First-principles data

crystal	space group	case	theory	remark	result	experiment
diarsenic triselenide	-	free-standing 2D crystal, uniaxially strained by +1.6% along a shortest lattice vector, transverse dimensions unchanged	DFT (PBE)	-	valence band maximum below the vacuum level 5.0 eV	-
Mo1 Sn2	P6₂22	-	DFT (PBEsol)	-	calculated energy gap 0.2 eV	-
Ba1 Ni8 Sn2 Zr1	Cmmm	-0.75% strain applied along the [100] axis	DFT (PBE)	-	atomic volume 16 A^3/atom	-
Ga5Al3As2Sb6	Pm	+1.6% uniaxial strain along [010]	PET-OMat-S+D3(BJ) (machine-learned potential)	-	strain energy 1.660 meV per atom; axial stress under uniaxial loading (tensile positive) 1.196 GPa	-
Fe1 O6 Ru1 Sc2	R3	-	SevenNet-0 (machine-learned potential)	-	VRH shear modulus G 49.31 GPa; Young's modulus E in the Hill approximation 133.0 GPa; elastic modulus C11 219.8 GPa; elastic modulus C12 130.3 GPa; elastic modulus C13 112.5 GPa; elastic modulus C33 182.2 GPa	-
Ru3Ir	Pmm2	+1.5% biaxial strain in the (010) plane, other dimensions held	LDA (VWN)	-	mean density of states in a window of roughly ±0.2 eV centred on E_F 0.843 states/eV per atom; average v_F 5.613 10⁵ m/s	-
Ba3 Mo4 O16 Sr1	P1	+1.5% (010) biaxial strain	DFT (r2SCAN)	doubtful	CBM effective mass 2.48 m_0	-
Ag1 Co1 Cu3	Imm2	-	DFT (PBE)	-	distance from Ag to its farthest first-shell neighbor 2.736 Å	-
PbZnS2	P3m1	-	DFT-LDA	-	calculated direct band gap 1.326 eV	-
TiSn2S6	P-3m1	-	PBE+D3(BJ)	-	atomic volume 21 A^3/atom	-
2H-elemental silicon	-	ε_biax = +4.5% in the (0001) plane, all other strains zero	DFT (PBEsol)	-	wavenumber of the lowest-lying optical phonon at the Brillouin zone centre (negative if imaginary) 99.61 1/cm	-
Bi1 Sb3 Se4 Te2	-	free-standing 2D crystal, biaxial strain ε_∥ = -0.8%	DFT (PBE)	-	average distance from each atom to its closest neighbor 2.853 Å; thickness between the outermost atoms 7.305 Å; shortest Sb–neighbor distance in the first coordination shell 2.716 Å; distance from Sb to its farthest first-shell neighbor 3.141 Å	-
Hf5 N6 Nb1	P-3m1	-0.5% (0001) biaxial strain	DFT (r2SCAN)	-	atomic volume 11 A^3/atom	-
As2 Ga3 Sb1	I-4m2	at the lattice parameters of Al₃As₂Sb	B3LYP	-	calculated energy gap 1.0 eV	-
Bi1 S2 Sb3 Te4	R3m	-	PET-OMat-S+D3(BJ) (machine-learned potential)	-	VRH shear modulus G 14.63 GPa; Young's modulus E in the Hill approximation 38.59 GPa	-
Li1 N3 Si2	Cmc2₁	+1.12% shear, axes [100] and [001]	PBE+D3(BJ)	-	strain energy 0.397 meV per atom; shear component of the stress tensor 1.180 GPa	-
o-lithium manganese dioxide	-	ε_biax = +1.5% in the (010) plane, all other strains zero	DFT (PBEsol)	-	maximum site-projected spin moment 3.404 μ_B; strain energy 3.776 meV per atom; half-trace of the in-plane stress tensor (compression negative) 4.904 GPa	unstrained LiMnO2 (Pmmn): ordered moment = 3.69 μB (for Mn, 11 K, neutron powder diffraction)
tungsten monocarbide	P6₃mc	-	PET-MAD-S 1.6 (machine-learned potential)	-	VRH shear modulus G 37.13 GPa; Young's modulus E in the Hill approximation 106.3 GPa; elastic modulus C11 286.7 GPa; elastic modulus C12 200.8 GPa; elastic modulus C13 244.9 GPa; elastic modulus C33 542.2 GPa	WC (P-6m2): shear modulus = 304 GPa (polycrystal, ultrasonic velocities to 14 GPa), Young's modulus = 669 GPa (297 K)
K2TaNbO6	P4/mmm	-	HSE06@PBE	-	calculated energy gap 3.6 eV	KTa0.5Nb0.5O3 (alloy): band gap = 3.6 eV
cubic perovskite KMnF3	Pm-3m	-	MACE-MPA-0 (machine-learned potential)	not the ground state	atomic volume 16 A^3/atom	volume = 14.68 Å³/atom (240 K, diffraction)
Pb8 S3 Se5	Pm	+1.6% (001) biaxial strain	optB88-vdW	-	calculated direct band gap 0.480 eV	-
kyanite (Al₂SiO₅)	P-1	-	PBE+D3	-	E_f -3.0 eV atom⁻¹	formation enthalpy = -617.4 kcal/mol (kyanite)
Br1 Cl2 Na3	I4/mmm	+3% (110) biaxial strain	PW91	without LO-TO splitting	highest Γ-point phonon frequency 183 1/cm	-
W2MoSi6	C222	+1.2% biaxial strain in the (100) plane	PET-OMat-S (machine-learned potential)	-	atomic volume 14 A^3/atom	-